First-principles data

Cd$_3$S$_2$Se in P3m1, No. 156; rSCAN; volume: 26.5 Å³/atom
Sn3STe2 in P-3m1, +2% uniaxial strain along [0001], other dimensions held; SevenNet-0 (machine-learned potential); energy relative to the unstrained cell: 2.119 meV/atom; uniaxial stress, positive in tension: 1.131 GPa
NaLiTaNbO$_6$ in R3, No. 146, (0001) biaxial strain, ε = +2.4%; PET-MAD-S 1.6+D3(BJ) (machine-learned potential); volume: 11.6 Å³/atom
BaCrSb$_2$ in I4/mmm, No. 139; PET-OMat-S (machine-learned potential) (remark: not the ground state; without LO-TO splitting); highest zone-center phonon: 201 cm-1
KMoS$_2$ in P-1, No. 2, +2% axial strain along [100] at fixed cross-section; HSE03; calculated band gap: 1.22 eV
HfTaC$_2$ in P-4m2, No. 115, (100) biaxial strain, ε = -2%; vdW-DF; density of states within about 0.2 eV of the Fermi level: 0.346 states/eV per atom; mean Fermi velocity: 5.764 10⁵ m/s; energy relative to the unstrained cell: 11.07 meV/atom; mean in-plane stress, positive in tension: -5.644 GPa
Ca3SiO in Pm-3m; PBEsol; calculated band gap: 0.00 eV [lab value: Ca3SiO (Pnma): band gap = 0.87 eV (powder, diffuse reflectance)]
TiSi$_4$C$_5$ in R3m, No. 160, pressure: 4 GPa; GFN1-xTB (tight binding); calculated band gap: 0.61 eV
CoAgAl2 in P4/mmm, -1.2% biaxial strain in the (001) plane; r2SCAN; density of states within about 0.2 eV of the Fermi level: 0.240 states/eV per atom; mean Fermi velocity: 8.716 10⁵ m/s; spin polarisation near the Fermi level: 27.23 %; largest spin moment on one atom: 0.699 μB
auricupride (AuCu$_3$), uniaxial strain ∥ [001]: +3%; PBEsol (remark: without LO-TO splitting); highest zone-center phonon: 225 cm-1
Co$_4$GeSi$_3$ in R3, No. 146, (0001) biaxial strain, ε = +0.5%; PBEsol; energy relative to the unstrained cell: 0.684 meV/atom; mean in-plane stress, positive in tension: 2.048 GPa
EuCu$_4$Ga$_8$ in Fmmm, No. 69; PBE+U; formation energy: -0.20 eV/atom